Simulation summary

Q: What does SevenNet-0 (machine-learned potential) give for ordered Cd$_{0.2}$Mg$_{0.8}$O (Cm)?
A: The cell volume per atom is 13.1 Å³ per atom.

In experiments on C (P63/mmc), the volume is 8.82 Å³/atom (diffraction).
Task: estimate the DFT-LDA result for graphite (C) (P63/mmc).
Answer: cell volume per atom 8.6 Å³ per atom

Task: estimate the DFT (PBE) result for ordered GaSb$_{0.25}$P$_{0.75}$ (P-43m).
Answer: cell volume per atom 23.0 Å³ per atom

Q: What does DFT (PBEsol) give for the AsGa$_{3}$P$_{2}$ (11-20) surface (P3m1) (5.8 Å thick)?
A: The E$_{vac}$ − E$_{VBM}$ is 5.26 eV.

Task: estimate the DFT (PBEsol) result for Bi substituting for Ge (3-fold site) in SnSi2CGe2 (P3m1) (under -2% of biaxial strain in the (0001) plane (on the ordered crystal's own axes), 1 in 8) (remark: doubtful).
Answer: total spin magnetic moment of the cell 0.268 μB and largest atomic spin magnetic moment 0.007 μB

Task: estimate the DFT (PBEsol) result for In substituting for Sn in BaSnF6 (R-3) (1 in 4).
Answer: calculated largest energy gap near the Fermi level 5.566 eV and calculated E$_{LUMO}$ − E$_{HOMO}$ 0.000 eV

Task: estimate the DFT (r2SCAN) result for the Cd$_{2}$Mg$_{3}$Te$_{6}$Zn (010) surface (Cm) (6.8 Å thick).
Answer: E$_{surf}$ 0.36 J/m²

Q: What does SevenNet-0 (machine-learned potential) give for SnSi2Ge3 (I-4m2)?
A: The cell volume per atom is 24.1 Å³ per atom.

Task: estimate the DFT-LDA result for a manganese substitutional on titanium (MnTi) (site 1 of 3) in Si$_{4}$Ti$_{3}$W (Pmm2) (substitution level 1/12) (remark: doubtful: it includes the strain energy of another functional's geometry).
Answer: ΔE$_{sub}$ 0.59 eV

Task: estimate the PBE+D3(BJ) result for a (0001) film of K (about 8 Å thick).
Answer: electronic DOS in a window of about ±0.2 eV centered on the Fermi energy 0.767 states/eV per atom

Task: estimate the DFT (PBEsol) result for a neutral selenium antisite on the sulfur site (SeS) (site 2 of 3) in a sheet of Hf$_{2}$S$_{5}$SeZr (36-atom supercell, elemental reference states).
Answer: E$_{f}$ 0.41 eV

Task: estimate the DFT (PBE) result for a tin substitutional on titanium (SnTi) (site 2 of 2) in H$_{3}$Ti$_{2}$Zr (Pm) (substitution level 1/8).
Answer: ΔE$_{sub}$ -0.35 eV